MoWSn$_2$S$_8$ (Pmm2, #25), biaxial ε$_∥$ = -1.5%, (100) plane | r2SCAN+rVV10 | D(E) averaged from about 0.4 eV below to about 0.4 eV above E$_F$: 0.313 states/eV per atom
anatase (TiO$_2$), -2% [110] uniaxial strain | PET-OMat-S+D3(BJ) (machine-learned potential) | atomic volume: 11.5 Å³ per atom; vs observed: unstrained TiO2 (I41/amd): volume = 11.37 Å³/atom (298 K, diffraction)
SnSiS2Se2, sheet, +3% biaxial strain in its plane | PBEsol | strain energy E$_s$: 19.72 meV atom⁻¹ | mean normal membrane stress (tension positive): 2.773 N/m
Zr$_2$Ge$_2$TeO (P4mm, #99) | HSE06 | computed band gap: 0.00 eV
hcp La, starting from hexagonal close packing | PBEsol | elastic modulus C$_{13}$: 19.20 GPa | elastic modulus C$_{33}$: 51.37 GPa | elastic modulus C$_{44}$: 8.86 GPa | VRH Poisson's ratio: 0.292 | longitudinal wave velocity of the polycrystalline aggregate: 2.575 km/s | transverse elastic wave velocity in the polycrystal: 1.395 km/s; vs observed: La (A3 (hexagonal), P63/mmc): Poisson's ratio = 0.288; La (hexagonal, P63/mmc): longitudinal speed of sound = 2770 m/s (293 K); La (α, P63/mmc): transverse speed of sound = 1540 m/s
MnMg$_2$B$_6$ (C2/m, #12) | MACE-MPA-0 (machine-learned potential) | atomic volume: 8.8 Å³ per atom
FeBi$_2$ScO$_6$ (R3, #146), biaxial ε$_∥$ = +1%, (0001) plane | PBE+U | largest on-site spin moment: 4.128 Bohr magnetons
indium gallium aluminum oxide In2GaAlO6 (P-6m2), biaxially strained by +1% in the (0001) plane | r²SCAN | minimum optical phonon frequency ω$_{min}$ at the Γ point (imaginary modes negative): 92.10 cm⁻¹
Ti$_2$PbBaO$_6$ (Pmm2, #25), biaxial ε$_∥$ = -0.8%, (010) plane | PBEsol | directional harmonic mean hole mass ⟨1/m$_h$*⟩⁻¹: 0.843 m_0 | strain energy E$_s$: 1.317 meV atom⁻¹ | average in-plane stress (σ$_{xx}$ + σ$_{yy}$)/2 (tensile > 0): -1.764 GPa
Sn$_2$ZrBa$_3$O$_9$ (P$\bar{3}$m1, #164) | PBEsol | formation enthalpy: -2.66 eV/atom
SrKCO$_3$F (P$\bar{6}$m2, #187), uniaxial [0001] strain of +4.5%, laterally clamped | LDA | CBM effective mass: 0.58 m_0
ordered In$_{0.125}$Al$_{0.875}$N (Cm, #8), uniaxial [100] strain of +1.6%, laterally clamped | PBEsol | strain energy E$_s$: 2.859 meV atom⁻¹ | axial stress under uniaxial loading (tensile positive): 5.353 GPa
AlB$_3$N$_2$P$_2$ (P3m1, #156), external pressure of 1 GPa | GFN1-xTB (tight binding) | D(E) averaged from about 0.2 eV below to about 0.2 eV above E$_F$: 0.116 states/eV per atom
Na$_6$Cl$_5$I (Cmmm, #65) | PBEsol | formation enthalpy: -1.73 eV/atom
InCuP$_2$Se$_6$, freestanding sheet, uniaxial strain ε$_{xx}$ = +1%, x ∥ shortest lattice vector | PBEsol | strain energy E$_s$: 0.502 meV atom⁻¹ | 2D uniaxial stress σ (positive in tension): 0.484 N/m
ordered GaAs$_{0.25}$Sb$_{0.75}$ (Amm2, #38), -1% [010] uniaxial strain | PBE | strain energy E$_s$: 0.705 meV atom⁻¹ | axial stress under uniaxial loading (tensile positive): -0.768 GPa
TaO$_2$F (P4/mmm, #123) | GW (G0W0 from PBE) | computed band gap: 2.91 eV; vs observed: TaO2F (Pm-3m): optical gap = 4.1 eV (powder, diffuse reflectance)
In$_5$NP$_2$As$_2$ (R3m, #160) | r²SCAN | formation enthalpy: -0.19 eV/atom
hexagonal-diamond Ge (P6$_3$/mmc, #194), biaxial ε$_∥$ = +3.6%, (10$\bar{1}$0) plane | PBEsol | c lattice constant: 6.834 Å | calculated density: 4.995 g cm⁻³ | average nearest-neighbor distance: 2.471 Å | smallest first-neighbour distance of germanium: 2.471 Å | d$_{max}$ from Ge to its first coordination shell: 2.542 Å | strain component in the direction normal to (10$\bar{1}$0): -1.485 %; vs observed: Ge (P63/mmc): a = 3.986, c = 6.577 Å (nanostructure, synchrotron X-ray diffraction); unstrained Ge (diamond, Fd-3m): density = 5.36 g/cm³ (293 K)
perovskite-type NbRbO$_3$ (Amm2, #38) | PBEsol | θ$_D$ from the mean sound velocity: 423.3 K
L21 FeCo$_2$Si | LDA | formation enthalpy: -0.39 eV/atom; vs observed: formation enthalpy = -154 kJ/mol (powder, 298 K, high-temperature direct synthesis calorimetry)
ordered ZnGa$_{0.25}$Al$_{1.75}$ (R3m, #160) | PBEsol | calculated density: 4.124 g cm⁻³ | average nearest-neighbor distance: 2.568 Å | lattice parameter along the a axis: 4.198 Å | c lattice constant: 41.16 Å | mean bond length between the Zn site and its 8 nearest neighbours: 2.572 Å
MnSr$_2$BaF$_{10}$ (Cmcm, #63) | r²SCAN | largest on-site spin moment: 2.980 Bohr magnetons
Ga$_3$AsSb$_2$ (I$\bar{4}$m2, #119), +2.4% [001] uniaxial strain | MACE-MPA-0+D3(BJ) (machine-learned potential) (remark: without LO-TO splitting) | highest Γ-point phonon frequency: 234 cm⁻¹
GeCo (Pm$\bar{3}$m, #221), treated as non-magnetic | LDA (remark: doubtful: it includes the strain energy of another functional's geometry) | ΔE vs. the FM-initialized calculation: 25.40 meV per Co atom
AlB2-type NbB$_2$ (P6/mmm, #191) | LDA | formation enthalpy: -0.84 eV/atom; vs observed: formation enthalpy = -251 kJ/mol (298 K)
ZrAl$_2$CaO$_6$ (P4/mmm, #123) | MACE-MPA-0 (machine-learned potential) | B$_0$: 189 GPa
Ge$_2$HfTiO$_6$ (Fm$\bar{3}$m, #225), with the lattice vectors of Sn$_2$HfTiO$_6$ | PBE (remark: doubtful) | directional harmonic mean hole mass ⟨1/m$_h$*⟩⁻¹: 1.573 m_0
ScBi2AlO6 (P-6m2) | MACE-MPA-0+D3(BJ) (machine-learned potential) | arithmetic mean of the Voigt and Reuss shear moduli: 45.14 GPa | isotropic Young's modulus in the Voigt–Reuss–Hill (VRH) scheme: 122.2 GPa | elastic modulus C$_{11}$: 173.7 GPa | elastic modulus C$_{12}$: 121.8 GPa | elastic modulus C$_{13}$: 111.3 GPa | elastic modulus C$_{33}$: 214.5 GPa
Cu$_4$PtPdCo$_2$ (P4mm, #99) | r²SCAN | computed band gap: 0.00 eV
As$_2$Se$_3$, freestanding sheet, +1.6% uniaxial strain along the shortest lattice vector, other dimensions fixed | LDA | E$_{vac}$ − E$_{CBM}$: 4.03 eV
Ti$_2$ZrPb$_3$O$_9$ (Pm, #6), biaxial ε$_∥$ = +3.6%, (001) plane | PBEsol | lattice parameter along the a axis: 5.990 Å | b: 4.110 Å | c lattice constant: 8.734 Å | calculated density: 7.633 g cm⁻³ | average nearest-neighbor distance: 2.017 Å | smallest first-neighbour distance of oxygen: 1.752 Å